Calculated properties

Formula & Space group & Case & Functional & Volume [Å³/atom] & measured \\
\hline
TiNb3CN3 & P4/mmm & +1% biaxial strain in the (001) plane & GGA-PBEsol & 10.5 & - \\
fcc silver & - & ε_[110] = +3.6%, uniaxial & EAM (force field) & 17.2 & unstrained Ag (Fm-3m): volume = 16.87 Å³/atom (diffraction) \\